Simulation summary

HSE06 predicts that Cs3LuH6 (I4/m) has a calculated Eg^dir of 3.82 eV, a calculated electronic band gap Eg with SOC included of 3.74 eV, a D_calc of 3.99 g/cm3 and a decomposition energy (negative if stable) of 45 meV/atom. HSE06 gives Mg2Al2S5 (P-3m1) a calculated Eg^dir of 3.20 eV. HSE06 predicts that SrB2S4 (Cccm) has a calculated Eg^dir of 3.49 eV and a calculated electronic band gap Eg with SOC included of 3.46 eV. HSE06 predicts that Ba8Ru7O24 (P-3m1) has a calculated Eg^dir of 1.55 eV. r²SCAN+rVV10 gives Ca2Ag5Bi5Ge5(OH)Se16F (P21/m) a calculated Eg^dir of 0.78 eV. HSE06 gives Y2Be3N4 (Fmmm) a calculated Eg^dir of 1.79 eV and a calculated electronic band gap Eg with SOC included of 1.74 eV. HSE06 gives NaCa3CoO6 (R-3c) a calculated Eg^dir of 1.91 eV. HSE06 predicts that Ba4PtSe3 (Pm-3m) has a calculated Eg^dir of 2.58 eV. HSE06 predicts that AgPt2Se3 (P-3m1) has a calculated Eg^dir of 0.67 eV. HSE06 predicts that CuInMo2O8 (C2/c) has a calculated Eg^dir of 1.30 eV and a calculated electronic band gap Eg with SOC included of 1.18 eV. In experiments on KInSe2 (C2/c), the band gap is 2.71 eV (film, UV/visible spectroscopy) and the optical gap is 2.71 eV (at an unstated temperature, from a Tauc plot of absorption, on a film). HSE06 gives KInSe2 (I4/mcm) a calculated Eg^dir of 2.72 eV and a calculated electronic band gap Eg with SOC included of 2.58 eV. HSE06 gives Ge3As2P (C2/m) a calculated Eg^dir of 1.09 eV and a calculated electronic band gap Eg with SOC included of 0.98 eV.